Computed values

formula  space group  system  functional  remark  result  measured
Cu2ScAlO4  P-3m1  -  SevenNet-l3i5 (machine-learned potential)  -  elastic constant C44 25.36 GPa  -
rock-salt HgSe  Fm-3m  -  r²SCAN  -  elastic constant C44 20.19 GPa; polycrystalline Poisson's ratio ν (Hill average) 0.373; isotropic aggregate V_P 3.057 km s⁻¹; shear sound speed (polycrystalline) 1.376 km s⁻¹; Debye temperature from elastic wave velocities 160.7 K  HgSe (F-43m): Poisson's ratio 0.361 (isotropic average of measured elastic constants); HgSe (zinc blende, F-43m): Debye temperature 152 K (from elastic constants)
BeCd3Se2Te2  P3m1  -  SevenNet-0 (machine-learned potential)  doubtful: the cell is unstable against strain in DFT  elastic constant C44 9.79 GPa; polycrystalline Poisson's ratio ν (Hill average) 0.400; isotropic aggregate V_P 3.070 km s⁻¹; shear sound speed (polycrystalline) 1.254 km s⁻¹; Debye temperature from elastic wave velocities 136.8 K  -
ScBN2  P4/mmm  -  PET-MAD-S 1.6 (machine-learned potential)  -  elastic constant C44 118.7 GPa; polycrystalline Poisson's ratio ν (Hill average) 0.235; isotropic aggregate V_P 10.29 km s⁻¹; shear sound speed (polycrystalline) 6.058 km s⁻¹; Debye temperature from elastic wave velocities 948.1 K  -
YMg  Pm-3m  with the lattice vectors of YZn  GGA-PBE  -  elastic constant C44 58.66 GPa; polycrystalline Poisson's ratio ν (Hill average) 0.303; isotropic aggregate V_P 5.371 km s⁻¹; shear sound speed (polycrystalline) 2.853 km s⁻¹; Debye temperature from elastic wave velocities 334.1 K  -
SiC  P-6m2  -  PET-OMat-S (machine-learned potential)  -  elastic constant C44 109.2 GPa; polycrystalline Poisson's ratio ν (Hill average) 0.114; isotropic aggregate V_P 12.01 km s⁻¹; shear sound speed (polycrystalline) 7.928 km s⁻¹; Debye temperature from elastic wave velocities 1158 K  SiC (3C, F-43m): Debye temperature 1200 K (quoted as acoustic-phonon Debye temperature, approximate); SiC (P63mc): transverse speed of sound 7.62 km/s (ceramic, pressureless sintered Regular Hexoloy, residual porosity, density 3.152 g/cm3, ultrasonic); SiC (phase not stated): Poisson's ratio 0.16 (ceramic, hot-pressed), longitudinal speed of sound 11400 m/s, or 11.4 km/s (ceramic, sintered plate, average of nine points, ultrasonic pulse-echo)
Zn2SSe  P-4m2  -  PET-OMat-S+D3(BJ) (machine-learned potential)  -  elastic constant C44 42.27 GPa; polycrystalline Poisson's ratio ν (Hill average) 0.307; isotropic aggregate V_P 4.807 km s⁻¹; shear sound speed (polycrystalline) 2.534 km s⁻¹; Debye temperature from elastic wave velocities 305.7 K  -
Ru  Fm-3m  -  vdW-DF2  -  elastic constant C44 192.8 GPa; polycrystalline Poisson's ratio ν (Hill average) 0.248; isotropic aggregate V_P 6.290 km s⁻¹; shear sound speed (polycrystalline) 3.640 km s⁻¹; Debye temperature from elastic wave velocities 487.6 K  Ru (A3, P63/mmc): Debye temperature 580 K; Ru (P63/mmc): longitudinal speed of sound 6530 m/s; Ru (hcp, P63/mmc): Poisson's ratio 0.251, transverse speed of sound 3740 m/s
HfPtSi  F-43m  -  GGA-PBEsol  -  elastic constant C44 86.64 GPa  -
Zn3SnTe4  P4/mmm  -  PET-OMAD-S (machine-learned potential)  -  elastic constant C44 11.45 GPa; polycrystalline Poisson's ratio ν (Hill average) 0.339; isotropic aggregate V_P 3.459 km s⁻¹; shear sound speed (polycrystalline) 1.706 km s⁻¹; Debye temperature from elastic wave velocities 195.6 K  -
VMoN2  R-3m  -  PET-OMat-S (machine-learned potential)  -  elastic constant C44 142.4 GPa; polycrystalline Poisson's ratio ν (Hill average) 0.363; isotropic aggregate V_P 7.344 km s⁻¹; shear sound speed (polycrystalline) 3.404 km s⁻¹; Debye temperature from elastic wave velocities 539.3 K  -
YSc2InN4  I-4m2  -  PET-OMat-S (machine-learned potential)  -  elastic constant C44 124.9 GPa; polycrystalline Poisson's ratio ν (Hill average) 0.225; isotropic aggregate V_P 7.461 km s⁻¹; shear sound speed (polycrystalline) 4.445 km s⁻¹; Debye temperature from elastic wave velocities 626.9 K  -
InGaSb2  P3m1  -  GGA-PBEsol  -  elastic constant C44 19.46 GPa; polycrystalline Poisson's ratio ν (Hill average) 0.283; estimated Vickers hardness (empirical correlation) 3.518 GPa; isotropic aggregate V_P 3.696 km s⁻¹; shear sound speed (polycrystalline) 2.034 km s⁻¹; Debye temperature from elastic wave velocities 213.6 K  -
Li4Mg2PbSn  R-3m  -  SevenNet-l3i5 (machine-learned potential)  -  elastic constant C44 9.69 GPa  -
NbAl5  R-3c  -  PET-OMat-S (machine-learned potential)  -  elastic constant C44 88.26 GPa  -
CaBi2Pb  P4/mmm  with the lattice vectors of LaBi2Pb  PET-OMat-S (machine-learned potential)  -  elastic constant C44 14.14 GPa; polycrystalline Poisson's ratio ν (Hill average) 0.390; isotropic aggregate V_P 2.367 km s⁻¹; shear sound speed (polycrystalline) 1.006 km s⁻¹; Debye temperature from elastic wave velocities 107.3 K  -